{"compound": "Au2CdSiSe4", "space_group": "I-42m", "method": "HSEsol", "volume [Å³/atom]": 24.5}
{"compound": "Sc4PbGe3", "space_group": "Cm", "method": "r2SCAN meta-GGA", "volume [Å³/atom]": 20.6}
{"compound": "spinel Mg2GeO4", "system": "+3% uniaxial strain parallel to [001]", "experimental value": "unstrained Mg2GeO4 (Fd-3m): volume = 10.01 Å³/atom (diffraction)", "method": "r2SCAN meta-GGA", "volume [Å³/atom]": 10.2}
{"compound": "Cu2Al3", "space_group": "I4/mmm", "method": "r2SCAN+SOC", "volume [Å³/atom]": 13.8}
{"compound": "SrHfO3", "space_group": "R-3", "method": "HSE06 hybrid DFT", "volume [Å³/atom]": 14.8}
{"compound": "AgCuZnSiTe4", "space_group": "I-4", "method": "HSE06 hybrid DFT", "volume [Å³/atom]": 28.5}
{"compound": "KLi2F3", "space_group": "Immm", "system": "+1.6% biaxial strain in the (010) plane", "method": "DFT-LDA", "volume [Å³/atom]": 11.0}
{"compound": "Ta3Mn3Ir3Al2Tl", "space_group": "Imm2", "method": "HSE06 hybrid DFT", "volume [Å³/atom]": 14.6}
{"compound": "Ni2AuGa", "space_group": "Fm-3m", "method": "DFT (PBEsol)", "volume [Å³/atom]": 12.8}
{"compound": "FeCoNiZnN", "space_group": "Pmmm", "method": "r2SCAN+rVV10", "volume [Å³/atom]": 10.5}
{"compound": "FePd2Pt", "space_group": "Fmmm", "method": "r2SCAN meta-GGA", "volume [Å³/atom]": 14.5}
{"compound": "zincblende CdS", "space_group": "F-43m", "experimental value": "volume = 24.81 Å³/atom (diffraction)", "method": "DFT-LDA", "volume [Å³/atom]": 24.1}
{"compound": "AuLi", "space_group": "P213", "method": "DFT (PBEsol)", "volume [Å³/atom]": 14.9}
{"compound": "In2BiTe", "space_group": "R-3m", "method": "OFR2", "volume [Å³/atom]": 29.4}
{"compound": "IrWO4", "space_group": "I41md", "method": "r2SCAN meta-GGA", "volume [Å³/atom]": 11.1}
{"compound": "RuPtO4", "space_group": "Cmmm", "method": "r2SCAN meta-GGA", "volume [Å³/atom]": 10.7}
{"compound": "In3NAs2", "space_group": "Imm2", "method": "PET-MAD-S 1.6 (machine-learned potential)", "volume [Å³/atom]": 23.3}
{"compound": "BaAg2SiS4", "space_group": "I222", "method": "DFT (PBEsol)", "volume [Å³/atom]": 22.2}
{"compound": "NiInSn", "space_group": "I4/mmm", "method": "DFT-LDA", "volume [Å³/atom]": 18.5}
{"compound": "Ca3Cd2Cu2As4", "space_group": "P-3m1", "system": "-2.25% (11-20) biaxial strain", "method": "DFT (PBEsol)", "volume [Å³/atom]": 20.3}
{"compound": "InGa2Al3As6", "space_group": "P3m1", "method": "optB88-vdW", "volume [Å³/atom]": 24.8}
{"compound": "Bi2Ga2AlSb5", "space_group": "R3m", "method": "r2SCAN meta-GGA", "volume [Å³/atom]": 34.5}
{"compound": "MoPt2", "space_group": "Immm", "system": "-1% uniaxial strain parallel to [010]", "experimental value": "unstrained MoPt2 (Immm): volume = 15.06 Å³/atom (diffraction)", "method": "HSEsol+SOC", "volume [Å³/atom]": 14.5}
{"compound": "MgRhAgGa", "space_group": "F-43m", "method": "PET-OMAD-S (machine-learned potential)", "volume [Å³/atom]": 14.9}